DFT results

compound & symmetry & system & theory & result & experiment \\
\hline
WMn3B4 & Pm & - & r2SCAN+DMFT at 600 K with a fixed double counting, paramagnetic & paramagnet's gap by DMFT 0.0 eV; largest instantaneous local moment along one axis by DMFT 2.37 μB; paramagnet's largest lasting local moment along one axis by DMFT 1.55 μB & - \\
Co8GeSi2 & Immm, No. 71 & - & PBEsol+DMFT at 600 K with a fixed double counting, paramagnetic & paramagnet's gap by DMFT 0.0 eV; mass enhancement by DMFT 4.03; electronic heat capacity coefficient γ by DMFT, per formula unit 278.2 mJ/(mol K²); largest instantaneous local moment along one axis by DMFT 1.80 μB; paramagnet's largest lasting local moment along one axis by DMFT 1.49 μB & - \\
VNi & P4/mmm, No. 123 & - & PBEsol+DMFT at 600 K with a fixed double counting, paramagnetic & paramagnet's gap by DMFT 0.0 eV; mass enhancement by DMFT 1.35; electronic heat capacity coefficient γ by DMFT, per formula unit 6.0 mJ/(mol K²); largest instantaneous local moment along one axis by DMFT 1.89 μB; paramagnet's largest lasting local moment along one axis by DMFT 0.22 μB & - \\
cubic LaTiO3 & Pm-3m & double counting: following, bands: pbesol, kelvin: 600 & PBEsol+DMFT at 600 K, paramagnetic & paramagnet's gap by DMFT 0.0 eV; mass enhancement by DMFT 1.41; electronic heat capacity coefficient γ by DMFT, per formula unit 7.1 mJ/(mol K²); lasting local moment by DMFT 0.22 μB; instantaneous local moment by DMFT 1.312 μB & LaTiO3 (Pnma): band gap 0.2 eV (300 K, optical conductivity) \\
MnSnF4 & P-1, No. 2 & double counting: following, bands: pbesol, kelvin: 600 & PBEsol+DMFT at 600 K with no U on the anions, paramagnetic & paramagnet's gap by DMFT 3.06 eV; paramagnet's largest lasting local moment along one axis by DMFT 4.85 μB; largest instantaneous local moment along one axis by DMFT 4.87 μB & - \\
antiperovskite Ti3InC & Pm-3m, No. 221 & double counting: fixed, bands: pbesol, kelvin: 600 & PBEsol+DMFT at 600 K with a fixed double counting, paramagnetic & paramagnet's gap by DMFT 0.0 eV; mass enhancement by DMFT 1.26; electronic heat capacity coefficient γ by DMFT, per formula unit 10.1 mJ/(mol K²); paramagnet's largest lasting local moment along one axis by DMFT 0.17 μB; largest instantaneous local moment along one axis by DMFT 1.61 μB & - \\
L11 NiCu & - & - & PBEsol+DMFT at 600 K with a fixed double counting, paramagnetic & paramagnet's gap by DMFT 0.0 eV; mass enhancement by DMFT 1.81; electronic heat capacity coefficient γ by DMFT, per formula unit 7.8 mJ/(mol K²); largest instantaneous local moment along one axis by DMFT 1.00 μB; paramagnet's largest lasting local moment along one axis by DMFT 0.22 μB & - \\
ScNi5P2 & Immm, No. 71 & - & PBEsol+DMFT at 600 K with a fixed double counting, paramagnetic & paramagnet's gap by DMFT 0.0 eV; mass enhancement by DMFT 1.34; electronic heat capacity coefficient γ by DMFT, per formula unit 20.8 mJ/(mol K²); largest instantaneous local moment along one axis by DMFT 1.00 μB; paramagnet's largest lasting local moment along one axis by DMFT 0.11 μB & - \\